First-principles data

A nanosheet of HfS₂ was studied in LDA, where its conduction band minimum below the vacuum level equals 5.6 eV.
Within PBEsol, Cd4SSe3 (Cm) (+3% uniaxial strain along [010]) is found to have a V/N of 27 Å3/atom.
Within PBE, ordered Ba₀.₅Sr₀.₅AlAs (Pm, #6) is found to have a V/N of 29 Å3/atom.
AuCuSb (P4/nmm) was studied in MACE-MPA-0 (machine-learned potential) (remark: doubtful: it relaxed to a cell whose proportions differ from the given one's by over 8%; without LO-TO splitting), where its ω_max(Γ) equals 137 1/cm.
ZrSiC₂ (P3m1, #156) was studied in PET-MAD-S 1.6 (machine-learned potential), where its min. optical phonon freq. at Γ (imag. as negative) equals 61.81 1/cm.
Within GFN1-xTB (tight binding), zinc-blende Si₀.₅Ge₀.₅ (-0.8% biaxial strain in the (110) plane) is found to have a V/N of 23 Å3/atom.
Within r2SCAN, Ag₂In₂Sn (Cm, #8) (remark: doubtful: the k-mesh, or the interpolation on it, may be too coarse) is found to have a density of states within about 0.2 eV of the Fermi energy of 0.349 states/eV per atom.
Bi2VAsO8 (I-4) (+0.8% biaxial strain in the (110) plane) was studied in PBE, where its ΔE vs. the undeformed cell equals 0.842 meV atom⁻¹ and its average in-plane normal stress (+ tensile, − compressive) equals 1.392 GPa.
InCrO₃ (Pna2₁, #33) (spins alternating (010) planes) was studied in PBE+U, where its maximum site-projected spin moment equals 2.959 μ_B. Experimentally, InCrO3 (Pnma) has an ordered moment of 2.5 μB (for Cr, 1.5 K, neutron powder diffraction).
Within PBE, ordered Ge₀.₅Si₀.₅O₂ (Cmmm, #65) (-0.8% uniaxial strain along [100]) is found to have a mh* (harmonic average over directions) of 1.236 mₑ.
LuRbTe₂ (I4/mcm, #140) was studied in SevenNet-0 (machine-learned potential), where its formation enthalpy equals -1.2 eV per atom.
Within r2SCAN, Ir3Pb (Pm-3m) is found to have a V/N of 16 Å3/atom.
Within PBEsol, CaCuSi (P-62m, #189) is found to have a min. optical phonon freq. at Γ (imag. as negative) of 102.6 1/cm.
Within PBEsol, CsCl-type YZn is found to have a V/N of 22 Å3/atom. As measured, it has a volume of 22.90 Å³/atom (diffraction).
Sc2ZrNbAg4 (Pmm2) was studied in r2SCAN, where its density of states within about 0.2 eV of the Fermi energy equals 0.962 states/eV per atom.
Within PBEsol, Cu₂ScAlO₄ (P-6m2, #187) (+3% biaxial strain in the (11-20) plane) is found to have a ΔE vs. the undeformed cell of 22.43 meV atom⁻¹ and an average in-plane normal stress (+ tensile, − compressive) of 10.47 GPa.